We ran GGA-PBEsol on Mg3ZnGe2O8 [Cm] and found that its volume is 9.5 Å³ per atom. We ran rVV10 on Mg2Y2Au2AgZn [P-4m2] (on the lattice of Mg2Sc2Au2AgZn) and found that its density of states within about 0.2 eV of the Fermi level is 0.569 states/eV per atom. When CaRhAl4Si2 [P4/mmm] (keeping the SrRhAl4Si2 lattice) is calculated with r²SCAN, the mean distance to the nearest neighbour is 2.565 Å and the mean distance from the Ca site to its 16 nearest neighbours is 3.338 Å. We ran HSE on MgHf3C4 [Pm-3m] and found that its bulk modulus is 207 GPa. When Zn3MoO6 [R3] is calculated with PET-MAD-S 1.6 (machine-learned potential), the volume is 10.8 Å³ per atom. When YZnSn2 [P4/nmm] (+0.5% biaxial strain parallel to (001)) is calculated with r²SCAN, the lowest optical phonon at the zone centre (negative if imaginary) is 49.19 cm⁻¹. We ran PET-MAD-S 1.6 (machine-learned potential) on LaTiPt2Ga [I-4m2] and found that its lowest optical phonon at the zone centre (negative if imaginary) is 84.56 cm⁻¹. When rutile-type WO2 (-0.5% biaxial strain parallel to (100)) is calculated with r²SCAN, the volume is 10.9 Å³ per atom. In experiments on unstrained WO2 (P21/c), the volume is 11.09 Å³/atom (diffraction).